With DFT-r2SCAN, we obtain for Ca substituting for Sr in double perovskite Sr2AlTaO6 (Fm-3m) (1 in 8) a substitution energy of 0.32 eV.

Calculations on Au substituting for Ag in AgGa6Sn (P4/mmm) (1 in 4) with OFR2 (remark: doubtful: it includes the strain energy of another functional's geometry) yield a substitution energy of -0.30 eV.

Calculations on a sheet of Re2SSeTe2 (P-1) (2 layers) with HSE06+D3(BJ) yield a calculated minimum vertical band gap of 1.610 eV and a hole effective mass (harmonic mean over directions) of 1.770 m0.

With DFT-r2SCAN, we obtain for Hf4Fe4Ir2Rh2AlIn3 (Fmm2) an average distance between In and its 8 nearest neighbours of 2.746 Å.

With rVV10, we obtain for a two-dimensional (2D) nanosheet of monoclinic Bi5SbSe3Te6 (Cm) (2 monolayers) a cleavage energy of 0.40 J m-2.

Calculations on monoclinic La6AgGa (C2/m) with OFR2 yield a density of states within about 0.4 eV of the Fermi energy of 1.203 states/eV per atom.

Calculations on tetragonal CdIn2SnP4 (I-42m) with DFT-r2SCAN yield a bulk modulus K of 67 GPa.

With DFT-PBEsol, we obtain for a neutral Sn antisite on the Se site (Sn_Se) (next to 6 Pb) in rhombohedral Pb3SnSe2Te2 (R3m) (32-atom host supercell, chemical potentials taken from the elemental phases) (remark: doubtful) an E_form of 2.24 eV.

With DFT-PBEsol, we obtain for Al at the Ta position (Al_Ta) in ferroelectric LiTaO3 (1 out of 8) (remark: doubtful: two programs disagree under PBEsol) a substitution energy of 5.45 eV.

Calculations on RuCo3CuAl3 (P4mm) with DFT-r2SCAN yield a cell length a of 3.001 Å and a unit-cell parameter c of 10.94 Å.

Calculations on the (11-20) face of rhombohedral ordered Cd0.5Zn0.5S0.75Se0.25 (R3m) (10.0 Å thick film) with mBEEF yield an ionisation energy of 6.32 eV.

With MS-B86bl, we obtain for the (110) face of cubic Na2LiRhH6 (Fm-3m) (5.1 Å thick film) an ionisation energy of 5.17 eV.

Calculations on the (100) face of orthorhombic Ba2TaAs3 (Cmcm) (19.2 Å thick film) with SG4 (remark: doubtful: it includes the strain energy of another functional's geometry) yield a surface energy γ of 0.57 J m-2.

With MACE-MPA-0 (machine-learned potential), we obtain for orthorhombic ZrPt4HgAu3 (Fmm2) (remark: doubtful: the cell and its end members may not have kept one structure) a ΔH_mix relative to ZrPt4Au4 (I4/mmm) and ZrPt4Hg4 (I4/mmm) of -9.674 meV per atom.

Calculations on P at the C position (P_C) (next to 3 Ti and 3 Zr) in rhombohedral Zr2Ti2VC5 (R-3m) (1 out of 20) with DFT-HSE06 yield a substitution energy of 0.65 eV.

With DFT-PBEsol, we obtain for the (11-20) face of hexagonal BiSF (P6_3mc) (8.1 Å thick film) an EA of 3.74 eV.

Calculations on the (010) face of monoclinic FeNiB2 (P2_1/m) (7.5 Å thick film) with DFT-PBEsol yield a surface energy γ of 3.25 J m-2.

With DFT-r2SCAN, we obtain for a (110) film of MnNi3Ga (about 8 Å thick (on the ordered crystal's own axes), with Pd for the outermost Ni) (remark: doubtful: this method may have relaxed the cell to another structure than the given one) a total magnetic moment per atom of 0.98 Bohr magnetons per atom.

With PET-OMat-S (machine-learned potential), we obtain for Hg at the In position (Hg_In) (next to 4 P) in trigonal In3Ga3P2As4 (P3m1) (1 out of 9) a substitution energy of 1.19 eV.

Calculations on the (10-10) surface of Ca2YGa6 (P6/mmm) (6.3 Å film) with DFT-HSE06 yield a calculated band gap of 0.00 eV.

With DFT (LDA), we obtain for a neutral Al-site vacancy (V_Al) (site 5 of 5) in triclinic Ag3Al5 (P1) (supercell size: 32 atoms, chemical potential limit: Ag-rich) (remark: doubtful: it includes the strain energy of another functional's geometry) an E_form of 1.04 eV.

With DFT-r2SCAN, we obtain for Y4NiPd2PtAs4 (Pm) a formation energy per atom of -1.29 eV per atom.

With rMS-RPBEl, we obtain for the neutral H interstitial (H_i) in trigonal Hf3PdNiAuAl3 (P3) (periodic cell with 27 atoms) a density of states within about 0.4 eV of the Fermi energy of 0.477 states/eV per atom.

Calculations on Si at the Sb position (Si_Sb) in cubic U3Pd3Sb4 (I-43d) (doped with 6.25% silicon) with DFT-PBEsol yield a calculated gap between the highest occupied and lowest unoccupied levels of 0.000 eV.

With DFT-PBEsol, we obtain for a two-dimensional (2D) nanosheet of InCl3 an EA of 4.17 eV.

Calculations on a neutral Ga antisite on the Cu site (Ga_Cu) in tetragonal CuGa2Te4 (P-42m) (periodic cell with 28 atoms) with DFT-PBEsol yield a density of states within about 0.4 eV of the Fermi energy of 0.340 states/eV per atom.

With HISS, we obtain for the (101) face of tetragonal BaAl2Te4 (P4/nbm) (13.1 Å thick film) a calculated minimum vertical band gap of 2.696 eV.

With DFT (LDA), we obtain for triclinic Sn2PbGe2STe4 (P1) a volume per atom of 27.7 Å³/atom.

With DFT-r2SCAN, we obtain for α-TiO (C2/m) a formation energy per atom of -2.78 eV per atom. In experiments on TiO (C2/m), the formation enthalpy is -542.7 kJ/mol (monoclinic, 298 K).

With DFT-PBEsol, we obtain for Al4Ga2AsP5 (P1) (remark: doubtful) an electron effective mass m* of 0.33 m0.

Calculations on cubic GeSe with r²SCAN+rVV10 yield a bulk modulus K of 67 GPa. Measurements on GeSe (Pnma) find a bulk modulus of 37.9 GPa.

Calculations on the (101) surface of Nb5IrRh4 (P4/mmm) (8.4 Å film) with DFT-HSE06 yield a calculated band gap of 0.00 eV.